Simulation summary

| crystal | space group | experimental value | functional | remark | highest-frequency Γ mode without LO–TO splitting [cm⁻¹] |
|---|---|---|---|---|---|
| Cs2SnSb2 (cesium tin antimonide) | Ibam, no. 72 | - | r²SCAN+rVV10 | without LO-TO splitting | 189 |
| TiMoB2O8 | I-4m2 | - | r²SCAN | without LO-TO splitting | 1015 |
| InZrCl4F | C2/m, no. 12 | - | r²SCAN+rVV10 | without LO-TO splitting | 433 |
| Lu2W3O12 (lutetium tungstate) | Pbcn, no. 60 | - | r²SCAN | without LO-TO splitting | 1022 |
| Mg2Os(CN)6 | Immm, no. 71 | - | r²SCAN+rVV10 | without LO-TO splitting | 2238 |
| LiNbRhAl | F-43m | - | r²SCAN | without LO-TO splitting | 456 |
| chalcopyrite BeCN2 | - | - | r²SCAN | without LO-TO splitting | 1109 |
| NaSiBO4 | P63, no. 173 | - | r²SCAN+rVV10 | without LO-TO splitting | 1128 |
| Bi2SnTe4 (bismuth tin telluride) | R-3m, no. 166 | highest zone-centre phonon = 131 cm⁻¹ (single crystal, Raman at 514 nm) | r²SCAN+rVV10 | without LO-TO splitting | 143 |
| Cu2ZnTiS4 (copper zinc titanium sulfide) | I-4, no. 82 | - | r²SCAN+rVV10 | without LO-TO splitting | 413 |
| Ca3MgGe5O14 | P321, no. 150 | - | r²SCAN | without LO-TO splitting | 840 |
| LiMgH3 | R3 | - | r²SCAN | without LO-TO splitting | 1493 |
| RbB2F7 | P21, no. 4 | - | r²SCAN+rVV10 | without LO-TO splitting | 1311 |
| SrMg2As2 | I4/mmm | - | r²SCAN | without LO-TO splitting | 322 |
| Rb3TeO4F | P-43m, no. 215 | - | r²SCAN | without LO-TO splitting | 800 |
| Li2NbOCl4 | C2/m | - | r²SCAN+rVV10 | without LO-TO splitting | 407 |
| Lu3Al2F15 (lutetium aluminum fluoride) | R-3c, no. 167 | - | r²SCAN | without LO-TO splitting | 713 |
| phase III nitrate of potash | - | - | r²SCAN | without LO-TO splitting | 1373 |
| LiBO2 (lithium metaborate) | Pca21, no. 29 | - | r²SCAN | without LO-TO splitting | 1510 |
| LiBaP | P63/mmc | - | r²SCAN+rVV10 | without LO-TO splitting | 357 |
| ordered Cs0.5K0.5NbO3 | R3m, no. 160 | - | r²SCAN | without LO-TO splitting | 856 |
| BaYIO6 | P312 | - | r²SCAN | without LO-TO splitting | 694 |
| Mg6V4O13(AsO4)2 | C2/m, no. 12 | - | r²SCAN | without LO-TO splitting | 993 |
| Rb2Hf2SnO7 (rubidium hafnium tin oxide) | P-1, no. 2 | - | r²SCAN | without LO-TO splitting | 652 |
| BiScO2S | P3m1, no. 156 | - | r²SCAN | without LO-TO splitting | 476 |
| SbBO3 | Pc | - | r²SCAN+rVV10 | without LO-TO splitting | 1307 |
| CsBF4 (cesium fluoroborate) | I4/mcm, no. 140 | - | r²SCAN | without LO-TO splitting | 1069 |
| Nb2Mo2O11 (niobium molybdenum oxide) | C2, no. 5 | - | r²SCAN+rVV10 | without LO-TO splitting | 969 |
| BaCu2S2 (barium copper sulfide) | P-3m1, no. 164 | - | r²SCAN+rVV10 | without LO-TO splitting | 310 |
| tetragonal cesium lead tribromide | - | - | r²SCAN+rVV10 | without LO-TO splitting | 158 |
| BaZn2V2O8 (barium zinc vanadium oxide) | P-3, no. 147 | - | r²SCAN | without LO-TO splitting | 995 |
| CsBi2ClF6 | Pnnm, no. 58 | - | r²SCAN+rVV10 | without LO-TO splitting | 470 |